First-principles data

1. NiBr2, sheet: HSE06 electron affinity 4.06 eV
2. Bi3SbSe2Te4 (space group Pm), sheet, 1 layer: LDA (remark: doubtful) electron affinity 4.71 eV
3. Al2SeS, Al-site Cd (Cd_Al) (next to 1 Al and 3 S) in a sheet, 7.14% Cd: LDA (remark: doubtful) electron affinity 5.70 eV
4. Cs2RbI3 (space group I4/mmm), (110) surface, 3.8 Å film: PBE+D3 electron affinity 1.41 eV
5. LiInO2 (space group R-3m), (11-20) surface, 7.9 Å film: PBEsol electron affinity 3.93 eV
6. MgCdCl4, neutral vacancy on the Mg sublattice (V_Mg) in a sheet, 24-atom cell: HSE03 electron affinity 8.33 eV
7. SnPtS4 (space group P2/m), 2D form, 2 layers: LDA electron affinity 5.12 eV
8. BiSeI (space group Pnma), (010) surface, 8.4 Å film: PBEsol electron affinity 3.87 eV; vs observed: BiSeI (Pnma): electron affinity = 4.1 eV (film, UPS ionisation energy minus the measured optical gap)
9. monoclinic Li2ZrO3 (space group C2/c), (010) surface, 13.6 Å film: r2SCAN electron affinity 2.24 eV
10. WS2 (space group P63/mmc), 2D form, 3 layers: HSE06@PBE electron affinity 3.69 eV; vs observed: WS2 (R3m): electron affinity = 3.62 eV (film, 1 layer, inverse photoemission with UPS)
11. WZ AlAs, (10-10) surface, 13.9 Å film: LDA electron affinity 4.11 eV; vs observed: AlAs (zincblende, F-43m): electron affinity = 3.5 eV (298 K)
12. ScHO2 (space group Cmc21), sheet, 1 layer: LDA electron affinity 1.32 eV
13. InGaSe3 (space group R3c), (11-20) surface, 3.4 Å film: r2SCAN electron affinity 5.45 eV
14. InGaAlAs3 (space group Imm2), (010) surface, 6.2 Å film: PBEsol electron affinity 4.86 eV
15. Ga2AlAsSb2 (space group Imm2), (100) surface, 8.6 Å film: PBE+D3(BJ) electron affinity 4.14 eV
16. BN, Ge substituting for B in a sheet, 1 in 16: r2SCAN+rVV10 (remark: doubtful) electron affinity 3.76 eV